At the PET-OMat-S (machine-learned potential) level, monoclinic ordered NiGe0.5Si0.5 (space group No. 6) shows a lowest Γ-point phonon frequency excluding acoustic modes (imaginary reported as negative) of 103.2 cm⁻¹.
At the PET-MAD-S 1.6 (machine-learned potential) level, orthorhombic GaAlPSb (space group No. 25) shows a lowest Γ-point phonon frequency excluding acoustic modes (imaginary reported as negative) of 80.10 cm⁻¹.
According to PBEsol, tetragonal In3GaAl2Sb6 (space group No. 115) (+2% biaxial strain in the (001) plane, other dimensions held) has a lowest Γ-point phonon frequency excluding acoustic modes (imaginary reported as negative) of 35.17 cm⁻¹.
According to PBE, trigonal PbSiC2 (space group No. 156) has a lowest Γ-point phonon frequency excluding acoustic modes (imaginary reported as negative) of 137.1 cm⁻¹.
According to PBE, trigonal lanthanum scandium oxide (space group No. 156) has a lowest Γ-point phonon frequency excluding acoustic modes (imaginary reported as negative) of 124.5 cm⁻¹, an average high-frequency dielectric constant of 4.950, a long-wavelength refractive index n_∞ averaged over polarisation directions of 2.225 and a refractive index difference n_e − n_o of -0.054. Experimentally, LaScO3 (Pnma) has a refractive index of 2.11 (film, ellipsometry at 400 nm).
According to rigid-ion Morse (force field), tetragonal barium titanium oxide (+1.5% biaxial strain in the (100) plane) (remark: doubtful) has a lowest Γ-point phonon frequency excluding acoustic modes (imaginary reported as negative) of 187.2 cm⁻¹.
At the RPBE level, rock-salt zirconium(III) nitride (space group No. 225) (-3% biaxial strain in the (001) plane) shows a lowest Γ-point phonon frequency excluding acoustic modes (imaginary reported as negative) of 429.9 cm⁻¹.
According to PBE, LaLuO3 (space group P3m1) (-2.4% biaxial strain in the (0001) plane) has a lowest Γ-point phonon frequency excluding acoustic modes (imaginary reported as negative) of 94.60 cm⁻¹.
At the r2SCAN level, trigonal trigermanium tetranitride (space group No. 159) shows a lowest Γ-point phonon frequency excluding acoustic modes (imaginary reported as negative) of 117.8 cm⁻¹, an average high-frequency dielectric constant of 4.784, a long-wavelength refractive index n_∞ averaged over polarisation directions of 2.187 and a refractive index difference n_e − n_o of -0.011. Measurements on Ge3N4 (Fd-3m) find a refractive index of 2.4 (Brillouin scattering combined with laser ultrasonics).
According to SevenNet-l3i5 (machine-learned potential), orthorhombic Fe3CoPt3Ni5 (space group No. 25) has a lowest Γ-point phonon frequency excluding acoustic modes (imaginary reported as negative) of 54.45 cm⁻¹.
According to PET-MAD-S 1.6 (machine-learned potential), rhombohedral Ti4MoC2N3 (space group No. 160) has a lowest Γ-point phonon frequency excluding acoustic modes (imaginary reported as negative) of 81.97 cm⁻¹.
According to vdW-DF-cx, trigonal vanadium(IV) sulfide (space group No. 164) has a lowest Γ-point phonon frequency excluding acoustic modes (imaginary reported as negative) of 245.3 cm⁻¹.
According to MACE-MPA-0 (machine-learned potential), tetragonal Fe3Ag3Sb2 (space group No. 99) has a lowest Γ-point phonon frequency excluding acoustic modes (imaginary reported as negative) of 39.39 cm⁻¹.
According to PET-OMat-S (machine-learned potential), Fe5Co3Mn2 (space group P4/mmm) has a lowest Γ-point phonon frequency excluding acoustic modes (imaginary reported as negative) of 88.18 cm⁻¹.
At the PET-OMat-S (machine-learned potential) level, hexagonal cobalt monoselenide (space group No. 194) (at 3 GPa) shows a lowest Γ-point phonon frequency excluding acoustic modes (imaginary reported as negative) of 94.69 cm⁻¹.
According to revPBE+D3(BJ), 1T-SnSe2 (space group P-3m1) (+1.5% uniaxial strain along [1-100]) has a lowest Γ-point phonon frequency excluding acoustic modes (imaginary reported as negative) of 135.8 cm⁻¹.
According to SevenNet-0+D3(BJ) (machine-learned potential), rhombohedral LuIn3O6 (space group No. 146) has a lowest Γ-point phonon frequency excluding acoustic modes (imaginary reported as negative) of 113.0 cm⁻¹.
At the PET-OMAD-S+D3(BJ) (machine-learned potential) level, monoclinic In4Te2SeS (space group No. 8) shows a lowest Γ-point phonon frequency excluding acoustic modes (imaginary reported as negative) of 28.11 cm⁻¹.
At the PBEsol level, rhombohedral KLaTe2 (space group No. 166) (-3% uniaxial strain along [1-100]) shows a lowest Γ-point phonon frequency excluding acoustic modes (imaginary reported as negative) of 88.14 cm⁻¹, an average high-frequency dielectric constant of 6.625 and a long-wavelength refractive index n_∞ averaged over polarisation directions of 2.574.
At the SevenNet-l3i5 (machine-learned potential) level, tetragonal ScLiZr2O6 (space group No. 121) shows a lowest Γ-point phonon frequency excluding acoustic modes (imaginary reported as negative) of -236.4 cm⁻¹.
According to PBE, MgHfO3 (space group R3c) has a lowest Γ-point phonon frequency excluding acoustic modes (imaginary reported as negative) of 152.6 cm⁻¹, an average high-frequency dielectric constant of 4.048, a long-wavelength refractive index n_∞ averaged over polarisation directions of 2.012 and a refractive index difference n_e − n_o of -0.022.
At the rigid-ion Morse (force field) level, LiAlSn2O6 (space group P4/mmm) shows a lowest Γ-point phonon frequency excluding acoustic modes (imaginary reported as negative) of -277.6 cm⁻¹.
At the PBEsol level, hexagonal tungsten silicide (space group No. 180) (-2% biaxial strain in the (11-20) plane) shows a lowest Γ-point phonon frequency excluding acoustic modes (imaginary reported as negative) of 158.7 cm⁻¹.
According to PBE+D3(BJ), 1T-hafnium(IV) selenide has a lowest Γ-point phonon frequency excluding acoustic modes (imaginary reported as negative) of 94.57 cm⁻¹.
According to MACE-MPA-0 (machine-learned potential), monoclinic Sc2GaAl3N6 (space group No. 8) has a lowest Γ-point phonon frequency excluding acoustic modes (imaginary reported as negative) of 131.5 cm⁻¹.
At the SevenNet-l3i5+D3(BJ) (machine-learned potential) level, tetragonal LuScO2I2 (space group No. 99) shows a lowest Γ-point phonon frequency excluding acoustic modes (imaginary reported as negative) of 18.26 cm⁻¹.
According to PBEsol, rhombohedral Ag2Ge2O3 (space group No. 166) (at 1.5 GPa) has a lowest Γ-point phonon frequency excluding acoustic modes (imaginary reported as negative) of -121.3 cm⁻¹.
At the PET-OMat-S (machine-learned potential) level, orthorhombic chromium orthoniobate (space group No. 65) (on the lattice of TiNbO4) shows a lowest Γ-point phonon frequency excluding acoustic modes (imaginary reported as negative) of -96.97 cm⁻¹.
According to PET-OMAD-S (machine-learned potential), trigonal InAlPAs (space group No. 156) has a lowest Γ-point phonon frequency excluding acoustic modes (imaginary reported as negative) of 62.30 cm⁻¹.
At the PBE level, cubic La3Tl (space group No. 221) shows a lowest Γ-point phonon frequency excluding acoustic modes (imaginary reported as negative) of 33.85 cm⁻¹.
According to MACE-MPA-0 (machine-learned potential), cubic AuLiGa2 (space group No. 225) has a lowest Γ-point phonon frequency excluding acoustic modes (imaginary reported as negative) of 97.95 cm⁻¹.
According to GFN1-xTB (tight binding), SnSi (space group F-43m) (-4.5% biaxial strain in the (111) plane) has a lowest Γ-point phonon frequency excluding acoustic modes (imaginary reported as negative) of 374.7 cm⁻¹.